{"compound": "KLiTe₂Zn", "space_group": "I4̄m2, no. 119", "system": "(100) facet, film thickness 17.3 Å", "method": "hybrid DFT (HSE06)", "ionization energy [eV]": 4.99}
{"compound": "Pd₂Se₃", "system": "neutral Se on the Pd site in a sheet, periodic cell with 20 atoms", "method": "DFT (r2SCAN)", "ionization energy [eV]": 4.83}
{"compound": "BaMgS₂", "space_group": "Pnma, no. 62", "system": "(001) facet, film thickness 6.9 Å", "method": "r2SCAN+rVV10", "ionization energy [eV]": 5.93}
{"compound": "CSScY", "space_group": "R3m, no. 160", "system": "(112̄0) facet, film thickness 5.3 Å", "method": "r2SCAN+D3(BJ)-ATM", "ionization energy [eV]": 3.28}
{"compound": "Cd₂SSe", "space_group": "Pmmn, no. 59", "system": "(010) facet, film thickness 11.0 Å", "method": "MS-PBEl", "ionization energy [eV]": 5.01}
{"compound": "MgO₆Si₂Sn", "space_group": "R3, no. 146", "system": "2D slab, 1-layer-thick film", "method": "r2SCAN+rVV10", "remark": "doubtful", "ionization energy [eV]": 4.79}
{"compound": "CdCu₂S₃SeSi", "space_group": "Cm, no. 8", "system": "(010) facet, film thickness 7.7 Å", "method": "hybrid DFT (HSE06)", "ionization energy [eV]": 6.50}
{"compound": "bismuth selenobromide", "space_group": "P6₃mc, no. 186", "system": "2D slab, 3L", "method": "PBEsol+D3", "remark": "doubtful", "ionization energy [eV]": 6.47}
{"compound": "indium phosphide", "system": "(100) slab, ≈14 Å thick, P → As substitution at the outermost P sites", "method": "hybrid DFT (HSE06)", "ionization energy [eV]": 5.34}
{"compound": "clinopyroxene CaZnGe2O6", "space_group": "C2/c", "system": "(001) surface, 7.9 Å film", "method": "EV93", "ionization energy [eV]": 5.99}
{"compound": "cobalt(II) bromide", "space_group": "P3̄m1, no. 164", "system": "2D slab, 1-layer-thick film", "method": "DFT (r2SCAN)", "ionization energy [eV]": 6.64}
{"compound": "molybdenum ditelluride", "space_group": "P6̄m2, no. 187", "system": "2D slab, 1-layer-thick film", "method": "r2SCAN+rVV10", "ionization energy [eV]": 5.08, "expt.": "MoTe2 (P63/mmc): ionisation energy 4.9 eV ((0001) face, photoemission)"}
{"compound": "I₂NbSSe", "space_group": "P1̄, no. 2", "system": "2D slab, 2L", "method": "optB88-vdW", "ionization energy [eV]": 5.38}
{"compound": "RbIn4I5", "space_group": "I4/m", "system": "(100) surface, 10.9 Å film", "method": "TASK", "ionization energy [eV]": 5.13}
{"compound": "AgO₂Tl", "space_group": "R3̄m, no. 166", "system": "(112̄0) facet, film thickness 3.4 Å", "method": "r2SCAN+D4", "ionization energy [eV]": 5.67}
{"compound": "CaSnO3", "space_group": "Pnma", "system": "(100) surface, 5.7 Å film", "method": "DFT-PBEsol", "ionization energy [eV]": 5.67, "expt.": "CaSnO3 (Pnma): ionisation energy 8.305 eV (film, 12 nm, in situ UPS)"}
{"compound": "AgAl₂CuS₄", "space_group": "I4̄2m, no. 121", "system": "(100) facet, film thickness 5.3 Å", "method": "r2SCAN+D3(BJ)-ATM", "ionization energy [eV]": 6.02}
{"compound": "barium zincate", "space_group": "Pna2₁, no. 33", "system": "(100) facet, film thickness 12.6 Å", "method": "MS0", "ionization energy [eV]": 2.76}
{"compound": "Ba₂S₃Sr", "space_group": "Immm, no. 71", "system": "(100) facet, film thickness 11.0 Å", "method": "hybrid DFT (HSE06)", "ionization energy [eV]": 4.33}
{"compound": "MoS₃SeW", "system": "neutral S on the W site in a sheet, periodic cell with 36 atoms", "method": "hybrid DFT (HSE06)", "remark": "doubtful", "ionization energy [eV]": 5.76}
{"compound": "BaO₅Sr₄", "space_group": "C2/m, no. 12", "system": "(010) facet, film thickness 3.7 Å", "method": "DFT-PBEsol", "ionization energy [eV]": 3.23}
{"compound": "Cd₂OSe", "space_group": "Cmc2₁, no. 36", "system": "(110) facet, film thickness 3.6 Å", "method": "HSEsol", "remark": "doubtful: this k-mesh is coarse for a metal", "ionization energy [eV]": 6.54}
{"compound": "AsGa₅P₄", "space_group": "I4̄m2, no. 119", "system": "(100) facet, film thickness 5.8 Å", "method": "DFT (r2SCAN)", "ionization energy [eV]": 5.50}
{"compound": "LaSbP2", "space_group": "Cm", "system": "(010) surface, 4.0 Å film", "method": "PBEsol+D3(BJ)", "ionization energy [eV]": 5.32}